{"formula": "Bi2LaLiO7", "sg": "I-4m2, No. 119", "case": "in the unit cell of LiLaNb2O7", "xc": "DFT (LDA)", "mean nearest-neighbour (NN) spacing [angstrom]": 2.085, "Bi-site bond length averaged over the 5 nearest neighbours [angstrom]": 2.031}
{"formula": "RuSi", "sg": "P213", "case": "on the lattice of CoSi", "xc": "DFT-PBEsol", "mean nearest-neighbour (NN) spacing [angstrom]": 2.275, "Ru-site bond length averaged over the 13 nearest neighbours [angstrom]": 2.510}
{"formula": "BaCaO6Zr2", "sg": "P4/mmm, No. 123", "case": "in the unit cell of SrCaZr2O6", "xc": "DFT-PBE", "mean nearest-neighbour (NN) spacing [angstrom]": 2.229, "Ba-site bond length averaged over the 12 nearest neighbours [angstrom]": 2.976}
{"formula": "GaLu2O6Sc", "sg": "P-6m2, No. 187", "case": "under +3% shear between [11-20] and [1-100]", "xc": "DFT (LDA)", "mean nearest-neighbour (NN) spacing [angstrom]": 2.008, "minimum first-shell distance around Sc [angstrom]": 1.986, "longest Sc–neighbour distance in the first coordination sphere [angstrom]": 2.050}
{"formula": "Ga2InB3As6", "sg": "P3m1", "case": "on the lattice of Ga2InB3P6", "xc": "rev-vdW-DF2", "mean nearest-neighbour (NN) spacing [angstrom]": 2.285, "average distance from the As site to the atoms in its nearest-neighbour shell [angstrom]": 2.518}
{"formula": "In6SSe5", "case": "nanosheet, +1% in-plane biaxial strain", "xc": "DFT-r2SCAN", "mean nearest-neighbour (NN) spacing [angstrom]": 2.631, "thickness d from the bottommost to the topmost atom [angstrom]": 5.336, "minimum first-shell distance around S [angstrom]": 2.547, "longest S–neighbour distance in the first coordination sphere [angstrom]": 2.561}
{"formula": "C3NZr4", "sg": "Pm-3m, No. 221", "case": "in the unit cell of Ti4C3N", "xc": "DFT-PBEsol", "mean nearest-neighbour (NN) spacing [angstrom]": 2.134, "Zr-site bond length averaged over the 6 nearest neighbours [angstrom]": 2.134}
{"formula": "S7SeTa3V", "sg": "P3m1, No. 156", "case": "in the unit cell of Ta3NbS7Se", "xc": "PBE+D3(BJ)", "mean nearest-neighbour (NN) spacing [angstrom]": 2.459, "V-site bond length averaged over the 6 nearest neighbours [angstrom]": 2.393}
{"formula": "Ni2O6Te", "sg": "P4_2/mnm, No. 136", "case": "in the unit cell of Cr2TeO6", "xc": "DFT-PBE", "mean nearest-neighbour (NN) spacing [angstrom]": 1.958, "Ni-site bond length averaged over the 6 nearest neighbours [angstrom]": 1.966}
{"formula": "orthorhombic tin selenide", "sg": "Pnma, No. 62", "case": "under +2.25% shear between [001] and [100]", "xc": "rev-vdW-DF2", "mean nearest-neighbour (NN) spacing [angstrom]": 2.780, "minimum first-shell distance around Se [angstrom]": 2.777, "longest Se–neighbour distance in the first coordination sphere [angstrom]": 2.827}
{"formula": "SSe3WZr", "sg": "P3m1, No. 156", "case": "in the unit cell of MoWSSe3", "xc": "PBE+D3(BJ)", "mean nearest-neighbour (NN) spacing [angstrom]": 2.544, "Zr-site bond length averaged over the 6 nearest neighbours [angstrom]": 2.635}
{"formula": "O6Pb2SnTi", "sg": "Amm2, No. 38", "case": "under +3.6% shear between [010] and [001]", "xc": "DFT-PBEsol", "remark": "doubtful: the cells may differ in a second way, such as a distortion that only some of them made, so their differences needn't come from the stated change", "mean nearest-neighbour (NN) spacing [angstrom]": 2.047, "minimum first-shell distance around O [angstrom]": 1.800, "longest O–neighbour distance in the first coordination sphere [angstrom]": 2.280}
{"formula": "cubic perovskite strontium stannate", "case": "uniaxial strain ∥ [001]: +2%, transverse dimensions constant", "xc": "DFT-PBE", "mean nearest-neighbour (NN) spacing [angstrom]": 2.234, "minimum first-shell distance around Sn [angstrom]": 2.056, "longest Sn–neighbour distance in the first coordination sphere [angstrom]": 2.097}
{"formula": "Li2Pt", "sg": "P6/mmm, No. 191", "xc": "DFT-PBEsol", "remark": "doubtful", "mean nearest-neighbour (NN) spacing [angstrom]": 2.482, "lattice parameter a [angstrom]": 4.170, "measured": "a = 4.186, c = 2.661 Å (diffraction)"}
{"formula": "C (carbon)", "case": "nanosheet, uniaxially strained in-plane by +0.75%, normal to a shortest lattice vector", "xc": "DFT-PBEsol", "mean nearest-neighbour (NN) spacing [angstrom]": 1.422, "thickness d from the bottommost to the topmost atom [angstrom]": 0.000, "minimum first-shell distance around C [angstrom]": 1.422, "longest C–neighbour distance in the first coordination sphere [angstrom]": 1.428, "in-plane lateral strain [%]": -0.130}
{"formula": "BaMnSb2", "sg": "I4/mmm, No. 139", "case": "under +1.8% shear between [110] and [001]", "xc": "DFT-PBE", "remark": "not the ground state", "mean nearest-neighbour (NN) spacing [angstrom]": 3.057, "minimum first-shell distance around Sb [angstrom]": 2.737, "longest Sb–neighbour distance in the first coordination sphere [angstrom]": 3.174}
{"formula": "hexagonal close-packed nickel", "case": "uniaxial strain ∥ [1-100]: +1.6%, transverse dimensions constant", "xc": "DFT-PBEsol", "mean nearest-neighbour (NN) spacing [angstrom]": 2.447, "minimum first-shell distance around Ni [angstrom]": 2.447, "longest Ni–neighbour distance in the first coordination sphere [angstrom]": 2.476}
{"formula": "In2O", "sg": "Pn-3m", "xc": "DFT-PBE", "mean nearest-neighbour (NN) spacing [angstrom]": 2.217, "lattice parameter a [angstrom]": 5.120, "In-site bond length averaged over the 2 nearest neighbours [angstrom]": 2.217}
{"formula": "MgN4Si2Zn", "sg": "Pc, No. 7", "case": "+2% (001) biaxial strain, out-of-plane dimension fixed", "xc": "DFT-PBE", "mean nearest-neighbour (NN) spacing [angstrom]": 1.850, "minimum first-shell distance around Zn [angstrom]": 2.090, "longest Zn–neighbour distance in the first coordination sphere [angstrom]": 2.135}
{"formula": "FeClBr", "case": "sheet", "xc": "DFT-PBEsol", "mean nearest-neighbour (NN) spacing [angstrom]": 2.480, "thickness d from the bottommost to the topmost atom [angstrom]": 2.887, "lattice parameter a [angstrom]": 3.533, "Fe-site bond length averaged over the 6 nearest neighbours [angstrom]": 2.500}
{"formula": "PtRhW6", "sg": "P4/mmm, No. 123", "case": "+2% (001) biaxial strain, out-of-plane dimension fixed", "xc": "DFT-r2SCAN", "mean nearest-neighbour (NN) spacing [angstrom]": 2.824, "minimum first-shell distance around W [angstrom]": 2.819, "longest W–neighbour distance in the first coordination sphere [angstrom]": 2.856}
{"formula": "Ta2O5", "sg": "Cm", "case": "+1.5% shear strain between [001] and [010]", "xc": "DFT (LDA)", "mean nearest-neighbour (NN) spacing [angstrom]": 1.932, "minimum first-shell distance around Ta [angstrom]": 1.856, "longest Ta–neighbour distance in the first coordination sphere [angstrom]": 2.266}
{"formula": "Pb5SSeTe3", "sg": "I4mm, No. 107", "case": "uniaxial strain ∥ [001]: +1.6%, transverse dimensions constant", "xc": "DFT-PBE", "mean nearest-neighbour (NN) spacing [angstrom]": 3.045, "minimum first-shell distance around Se [angstrom]": 2.919, "longest Se–neighbour distance in the first coordination sphere [angstrom]": 3.434}
{"formula": "GeNi2Si", "sg": "Pmc2_1, No. 26", "case": "+1% (010) biaxial strain, out-of-plane dimension fixed", "xc": "DFT-PBE", "mean nearest-neighbour (NN) spacing [angstrom]": 2.330, "minimum first-shell distance around Si [angstrom]": 2.302, "longest Si–neighbour distance in the first coordination sphere [angstrom]": 2.811}
{"formula": "TiO2 (titanium dioxide)", "sg": "P4_2/mnm, No. 136", "case": "in the unit cell of GeO2", "xc": "DFT-PBEsol", "mean nearest-neighbour (NN) spacing [angstrom]": 1.891, "Ti-site bond length averaged over the 6 nearest neighbours [angstrom]": 1.898}
{"formula": "SnAs (tin arsenide)", "sg": "Fm-3m, No. 225", "case": "in the unit cell of SnP", "xc": "DFT-PBEsol", "mean nearest-neighbour (NN) spacing [angstrom]": 2.758, "As-site bond length averaged over the 6 nearest neighbours [angstrom]": 2.758}
{"formula": "beta-NaFeO2-type lithium thioindate", "case": "under +0.75% shear between [100] and [010]", "xc": "DFT-PBE", "mean nearest-neighbour (NN) spacing [angstrom]": 2.465, "minimum first-shell distance around S [angstrom]": 2.453, "longest S–neighbour distance in the first coordination sphere [angstrom]": 2.502}
{"formula": "Ga3O4", "sg": "Fd-3m, No. 227", "case": "uniaxial strain ∥ [001]: +1.6%, transverse dimensions constant", "xc": "DFT-PBE", "mean nearest-neighbour (NN) spacing [angstrom]": 2.055, "minimum first-shell distance around Ga [angstrom]": 2.053, "longest Ga–neighbour distance in the first coordination sphere [angstrom]": 2.075}
{"formula": "MoSiAs", "sg": "P4/nmm", "case": "on the lattice of NbSiAs", "xc": "DFT-PBE", "mean nearest-neighbour (NN) spacing [angstrom]": 2.601, "Mo-site bond length averaged over the 9 nearest neighbours [angstrom]": 2.699}
{"formula": "GeSSnTe", "sg": "R3m, No. 160", "case": "under +3.38% shear between [1-100] and [0001]", "xc": "r2SCAN+rVV10", "mean nearest-neighbour (NN) spacing [angstrom]": 2.761, "minimum first-shell distance around Sn [angstrom]": 2.716, "longest Sn–neighbour distance in the first coordination sphere [angstrom]": 2.732}
{"formula": "Mg2H2GeO5", "sg": "Imm2", "case": "+3% shear strain between [010] and [001]", "xc": "DFT-PBEsol", "mean nearest-neighbour (NN) spacing [angstrom]": 1.523, "minimum first-shell distance around Ge [angstrom]": 1.742, "longest Ge–neighbour distance in the first coordination sphere [angstrom]": 1.789}
{"formula": "BiFe2O6Ti", "sg": "R3, No. 146", "case": "under +1.12% shear between [11-20] and [0001]", "xc": "DFT-PBE", "remark": "not the ground state", "mean nearest-neighbour (NN) spacing [angstrom]": 1.991, "minimum first-shell distance around Fe [angstrom]": 1.962, "longest Fe–neighbour distance in the first coordination sphere [angstrom]": 2.267}